Calculations on Ba3ZrTi2O9 (space group Amm2) (at 6 gigapascals) with rigid-ion Morse (force field) yield a volume of 13.0 Å³ per atom. Calculations on PbCd3S4 (space group Pm) (biaxial ε_∥ = +1.5%, (001) plane) with HSE yield a longest distance from S to its first shell of neighbours of 2.939 Å and a strain normal to the (001) plane of -2.033 %. With PET-OMat-S (machine-learned potential), we obtain for MgZnIn4Se8 (space group R3m) a lowest optical phonon at the zone centre (negative if imaginary) of 24.61 cm⁻¹. With N12, we obtain for PbSn2ZnS4 (space group P2/m) (remark: doubtful: it includes the strain energy of another functional's geometry) a formation energy of -0.31 eV per atom. Calculations on Rh2Pd2SbAs (space group P4mm) (uniaxial strain ∥ [110]: +2%, transverse dimensions constant) with r²SCAN+SOC yield a density of states within about 0.2 eV of the Fermi level of 0.154 states/eV per atom. Calculations on CoCu (space group P-3m1) with PET-OMat-S (machine-learned potential) (remark: without LO-TO splitting) yield a highest zone-center phonon of 263 cm⁻¹. Calculations on C3H5I5NNb (space group Pna21) with PET-MAD-S 1.6+D3(BJ) (machine-learned potential) yield a volume of 23.5 Å³ per atom. With rMGGAC, we obtain for calcium titanate-type MgAl2O4 (remark: doubtful) a hole mass (harmonic mean over directions) of 1.221 m_e. Calculations on NbCo (space group R-3m) with PBEsol+SOC (remark: doubtful: it includes the strain energy of another functional's geometry) yield an energy relative to the Pmma structure of 394.9 meV/atom. With SevenNet-l3i5 (machine-learned potential), we obtain for TiPdAu (space group I4mm) (uniaxially strained by -3% along [110]) an energy relative to the unstrained cell of 7.408 meV/atom and a uniaxial stress, positive in tension of -4.927 GPa. Calculations on HfGeSe4 (space group I41/a) with GGA-PBEsol yield a calculated band gap of 0.00 eV. As measured, CdSiP2 (chalcopyrite, I-42d) has a density of 4 g/cm³. Calculations on CdSiP2 (space group P-4m2) with r²SCAN yield a density of 3.958 g/cm³, a mean distance to the nearest neighbour of 2.348 Å, a lattice constant a of 3.779 Å, a lattice constant c of 5.948 Å and a mean distance from the Si site to its 4 nearest neighbours of 2.286 Å. Calculations on PdSeBr (space group C2/m) (on the lattice of PdSBr) with rev-vdW-DF2 yield a hole mass (harmonic mean over directions) of 1.006 m_e. With GGA-PBEsol, we obtain for nine-layer rhombohedral BaRuO3 (biaxial ε_∥ = -1%, (0001) plane) a density of states within about 0.4 eV of the Fermi level of 0.582 states/eV per atom, an energy relative to the unstrained cell of 2.240 meV/atom and a mean in-plane stress, positive in tension of -2.397 GPa. With HSE, we obtain for Au2CuSb (space group P4/mmm) (lattice fixed to that of Au2CuBi) a calculated band gap of 0.00 eV. Calculations on LiAlS2 (space group R-3m) with mBJ (remark: doubtful) yield a hole mass (harmonic mean over directions) of 0.876 m_e. With r²SCAN, we obtain for La3GeS2 (space group C2/m) (C2/m-type ordering) a density of states within about 0.4 eV of the Fermi level of 0.334 states/eV per atom and an energy relative to the Immm order of 9.007 meV/atom. Calculations on IrNi3Cu2 (space group P-3m1) with GGA-PBEsol (remark: without LO-TO splitting) yield a highest zone-center phonon of 280 cm⁻¹. With r²SCAN+D3(BJ), we obtain for C34H20F4O2 (space group P-1) (at 6 gigapascals) (remark: doubtful) an electron effective mass of 1.98 electron masses. Calculations on FePt6Cu (space group I4/mmm) with GGA-PBEsol yield a lattice constant a of 5.440 Å, a lattice constant c of 7.678 Å, a density of 18.85 g/cm³ and a mean distance to the nearest neighbour of 2.717 Å. With r²SCAN+D4, we obtain for C8H7NTe2 (space group P2_1) a formation energy of 0.12 eV per atom. Experiment gives WAlO4 (C2/m) a volume of 9.78 Å³/atom (diffraction). With MACE-MPA-0+D3(BJ) (machine-learned potential), we obtain for WAlO4 (space group C2/m) (remark: doubtful) a volume of 10.5 Å³ per atom. Calculations on Fe4CoNi2 (space group Fmm2) (+3% (001) biaxial strain, out-of-plane dimension fixed) with r²SCAN yield a magnetic moment of 2.05 μB per atom. With SevenNet-l3i5 (machine-learned potential), we obtain for Li2CaMgCl6 (space group R3) a shear modulus (Hill average) of 14.14 GPa, a Young's modulus (Hill average) of 36.75 GPa, an elastic constant C11 of 50.37 GPa, an elastic constant C12 of 21.64 GPa, an elastic constant C13 of 20.05 GPa and an elastic constant C33 of 50.60 GPa.